Calculated properties

* Zr3Si3N8 (space group P-6): r2SCAN calculated smallest valence-to-conduction band gap at the same k-point 2.533 eV
* Ag2InN2I (space group I-4m2), +1.5% biaxial strain in the (001) plane, other dimensions held: vdW-DF-C09 density of states within about 0.2 eV of the Fermi energy 0.360 states/eV per atom, strain energy per atom 6.826 meV per atom, average in-plane stress (tensile positive) 3.882 GPa
* C54 TiSi2, ε_biax = -1% in the (001) plane: LDA V/N 13.3 Å³/atom [measured: unstrained TiSi2 (Fddd): volume 14.14 Å³/atom (diffraction)]
* monoclinic Sr2PtSeO6 (space group C2/m), in the unit cell of Sr2PtTeO6: PBEsol (remark: without LO-TO splitting) maximum zone-center phonon frequency (no LO-TO splitting) 630 cm⁻¹
* monoclinic TaVS5 (space group Pm), in the unit cell of TaNbS5: PBE mean nearest-neighbor separation 2.316 Å, average V-site bond length (6 nearest neighbors) 2.405 Å
* tetragonal Cs2ZrF4Br2 (space group P4/mmm), -1% uniaxial strain parallel to [001]: PBE (remark: doubtful) unit-cell edge length c 12.21 Å
* B4NPSb2 (space group R3m): PBE V/N 13.9 Å³/atom
* tetragonal AgCuGa2Se4 (space group I-4), ε_biax = +2% in the (001) plane: SevenNet-l3i5 (machine-learned potential) strain energy per atom 3.193 meV per atom, average in-plane stress (tensile positive) 1.050 GPa
* rhombohedral InGaAl2O6 (space group R3), ε_biax = -1.2% in the (0001) plane: PBE0@PBE calculated smallest valence-to-conduction band gap at the same k-point 5.635 eV
* In3Al2As5 (space group Cm): SevenNet-0 (machine-learned potential) frequency of the lowest Γ-point optical mode (negative values denote imaginary frequencies) 51.37 cm⁻¹
* body-centered cubic Pt: rSCAN V/N 15.5 Å³/atom [measured: Pt (Fm-3m): volume 15.08 Å³/atom (diffraction)]
* orthorhombic InVO4 (space group Cmmm): PBE unit-cell edge length a 6.645 Å, b 6.928 Å, unit-cell edge length c 3.020 Å, crystallographic density Dx 5.488 g cm⁻³, mean nearest-neighbor separation 1.922 Å [measured: InVO4 (phase not stated): density 4.61 g/cm³ (crystalline phase)]
* cubic SrCoO3, (001) in-plane biaxial strain of +1%, no out-of-plane cell relaxation: PET-OMat-S (machine-learned potential) strain energy per atom 1.724 meV per atom, average in-plane stress (tensile positive) 2.294 GPa
* rhombohedral Sn4GeSeTe4 (space group R3m): PBEsol calculated smallest valence-to-conduction band gap at the same k-point 0.194 eV
* V2O5 (space group P-1): LDA calculated smallest valence-to-conduction band gap at the same k-point 1.867 eV [measured: V2O5 (Pmmn): smallest direct gap 2.3 eV (powder, diffuse reflectance)]
* monoclinic Ta3VSe10 (space group Cm): PET-MAD-S 1.6 (machine-learned potential) (remark: without LO-TO splitting) maximum zone-center phonon frequency (no LO-TO splitting) 293 cm⁻¹